Computed values

BiSn2Ba2 (space group #65) | r2SCAN+rVV10 | magnetic moment: 0.00 μB per atom
Pd3La7 (space group #186) | anisotropic Eliashberg theory in r2SCAN | anisotropic Migdal–Eliashberg critical temperature T_c (r²SCAN, SOC-corrected where applicable): 2.9 K
BeAg2SiS4 (space group #82), (121) surface plane | r2SCAN+rVV10 | γ_surf: 0.69 J/m²
Al4GaSb5 (space group #44), temperature: 600 | r2SCAN+rVV10 | maximum directional lattice thermal conductivity at 600 K from the Boltzmann transport equation with r2SCAN: 17.08 W/(m K) | κ_L (avg., isotopically pure, 600 K, r2SCAN-BTE): 15.52 W/(m K) | r2SCAN BTE 4ph share of heat-carrying phonon scattering at T = 600 K: 27.8 % | MFP below which phonons contribute 50% of κ_lat at 600 K (r²SCAN, BTE): 325.3 nm | lattice thermal conductivity along the a axis at 600 K from the Boltzmann transport equation with r2SCAN: 17.08 W/(m K) | lattice thermal conductivity along the b axis at 600 K (BTE, r2SCAN): 13.74 W/(m K)
bromine trifluoride (space group #36), (010) surface plane | r2SCAN+rVV10 | γ_surf: 0.22 J/m²
GaFe4Mn (space group #2), (11-1) surface plane | r²SCAN | γ_surf: 2.13 J/m²
barium hexafluorotitanate (space group #225) | r2SCAN+U+rVV10 | cell volume per atom: 22.1 Å³ per atom
Mo3Si4 (space group #139) | r2SCAN, with independent particles | k_film(193 nm): 3.17 | n_film(193 nm): 2.71
PtLaSi2 (space group #63) | r²SCAN | calculated density: 8.22 g/cm3 | energy above the convex hull of competing phases: -23 meV atom⁻¹ | D(E_F): 0.33 per eV per atom
LiMn2Ni9 (space group P4/mmm) | r²SCAN | shear modulus G: 85 GPa | E: 219 GPa
ZnInAsTe (space group R3m) | r2SCAN+rVV10 | formation energy from the elements: -0.44 eV per atom
Cu3IrMg2 (space group #166), (11-23) surface plane | r²SCAN | γ_surf: 1.57 J/m²
AlCo2Fe2 (space group #166) | r²SCAN | calculated electronic band gap: 0.00 eV
TiCu2Te3 (space group #12) | r2SCAN+rVV10 | cell volume per atom: 23.1 Å³ per atom; vs expt.: volume 23.34 Å³/atom (diffraction)
calcium pyroniobate (space group #12) | HSE06 | calculated smallest direct band-gap energy E_g,dir: 5.80 eV
Bi2CuFeO6 (space group R3) | r2SCAN+U | calculated density: 8.70 g/cm3 | energy above the convex hull of competing phases: 40 meV atom⁻¹
V4SrO9 (space group #85) | r2SCAN+U (remark: without scattering by spins) | a-axis lattice thermal conductivity κ_lat at 300 K (r2SCAN+U, phonon BTE): 8.76 W/(m K) | r2SCAN+U phonon thermal conductivity in the b direction at 300 K from the Boltzmann transport equation: 8.76 W/(m K) | phonon thermal conductivity in the c direction at 300 K from the BTE with r2SCAN+U force constants: 3.48 W/(m K) | phonon thermal conductivity κ_ph in the direction where it is highest, from the Boltzmann equation with r2SCAN+U at 300 K: 8.76 W/(m K) | directionally averaged isotopically pure lattice thermal conductivity κ_lat at 300 K from the Boltzmann transport equation with r²SCAN+U: 7.05 W/(m K)
lanthanum platinum borocarbide (space group #139) | r2SCAN, for the best-conducting or the mean polarisation (remark: above a zero of ε1 at 1.23 eV that is too damped to count) | energy of the first plasmon for the polarisation of highest conductivity or averaged over polarisations: 10.28 eV
Zr2CoNi (space group Amm2) | r²SCAN | formation energy from the elements: -0.34 eV per atom
SiS (space group Cmc21) | HSE06, on the structure from r2SCAN+rVV10 | ε_∞ (HSE06): 5.99
La2GaGe2 (space group C2/m) | r2SCAN+rVV10 | B_0: 68 GPa
MgKBO3 (space group #198) | AMSET without the carriers' screening of phonons (r2SCAN's bands fitted to HSE06's, with spin-orbit coupling) | Fröhlich scattering fraction for electrons in the impurity-free crystal at 900 K: 99 % | best-to-worst-axis S²σ ratio at 900 K from AMSET, at the electron concentration that maximizes the best-axis S²σ: 1.0 | AMSET power factor at 900 K and optimal electron doping along the most favourable axis: 1.8 μW/(cm K²) | AMSET n-type conductivity at 900 K for n = 10¹⁹ cm⁻³: 6 S/cm | electron mobility at n = 10¹⁹ cm⁻³ and 900 K (AMSET): 4 cm²/Vs
ThSiO4 (space group P21/c) | r²SCAN | magnetic moment: 0.00 μB per atom
Hf3GeO8 (space group #215) | r²SCAN | maximum directional lattice thermal conductivity at 300 K from the Boltzmann transport equation with r2SCAN: 6.83 W/(m K)